With HSE06+D3(BJ), we obtain for C5H9NO3S (P1) (remark: without LO-TO splitting) a highest Γ-point phonon frequency of 3557 cm⁻¹. Measurements on it find a highest zone-centre phonon of 3390 cm⁻¹ (FTIR).